DFT results

1. Pb<sub>2</sub>HgSSe<sub>2</sub> (Imm2, No. 44): r²SCAN mean atomic volume 26.6 Å^3/atom
2. 9R-BaRuO3 (R-3m), -1.2% uniaxial strain along [11-20]: r²SCAN (remark: doubtful: the average over energy may be far from the value at the Fermi level itself, and can even change the other way) average DOS within approximately ±0.4 eV of the Fermi level 0.585 states/eV per atom
3. FePbF<sub>6</sub> (Fm-3m, No. 225): PBEsol bulk modulus B 54 GPa
4. RbPbSbCl6 (P312), at 1.5 GPa: PBEsol+D3 mean atomic volume 30.4 Å^3/atom
5. TaCo<sub>2</sub>As<sub>2</sub> (P-3m1, No. 164): r²SCAN lowest q = 0 optical phonon frequency ν<sub>opt</sub> (minus sign if imaginary) 118.4 cm^-1
6. ordered CsNa<sub>0.5</sub>Li<sub>0.5</sub>Te<sub>0.25</sub>Se<sub>0.75</sub> (Fmm2, No. 42): PBEsol average high-frequency dielectric constant 4.436, polarization-averaged long-wavelength refractive index 2.106
7. Li<sub>2</sub>HgBr<sub>2</sub>I<sub>2</sub> (P1, No. 1): HSE03+SOC calculated min. direct gap 2.838 eV, directionally averaged hole effective mass (harmonic mean) 0.907 m_0
8. ordered Sr<sub>0.75</sub>Ca<sub>0.25</sub>O (P-43m, No. 215): MACE-MPA-0 (machine-learned potential) G<sub>H</sub> 18.16 GPa, Young's modulus (Voigt–Reuss–Hill average) 49.65 GPa, max. Γ phonon freq. (computed cell) 400.7 cm^-1, mixing energy relative to CaO and SrO in the F-43m structure 9.421 meV per atom, ν (Hill average) 0.367, v<sub>L</sub> (polycrystal) 4.948 km s⁻¹
9. PdSn<sub>2</sub> (I4/mcm, No. 140): PET-OMAD-S (machine-learned potential) (remark: without LO-TO splitting) highest phonon wavenumber at q = 0 (without LO–TO splitting) 174 cm^-1
10. SrZrPd2 (P4/mmm): PBEsol Θ<sub>D</sub> (elastic) 246.0 K
11. Ga<sub>2</sub>SiTe (I-42d, No. 122), ε = +2% along [001], all other strain components zero: PBEsol (remark: doubtful) average high-frequency dielectric constant 14.86, polarization-averaged long-wavelength refractive index 3.855
12. CV<sub>2</sub> (P-3m1, No. 164): GFN1-xTB (tight binding) mean atomic volume 10.8 Å^3/atom [expt.: CV2 (Pbcn): volume = 10.99 Å³/atom (diffraction)]
13. LaScPt<sub>2</sub>Zn (I-4m2, No. 119), under biaxial strain of -3% in the (001) plane: rMS-RPBEl mean atomic volume 20.3 Å^3/atom
14. ordered Ba<sub>0.5</sub>Sr<sub>0.5</sub>AuGaSn<sub>2</sub> (Amm2, No. 38): r2SCAN+rVV10 mean atomic volume 25.3 Å^3/atom
15. Pd<sub>2</sub>Si<sub>3</sub> (P6<sub>3</sub>/mmc, No. 194), uniaxially strained by +1.2% along [0001]: PBEsol calculated band gap 0.00 eV
16. MgZnCdSe<sub>3</sub> (P2<sub>1</sub>, No. 4): r²SCAN bulk modulus B 55 GPa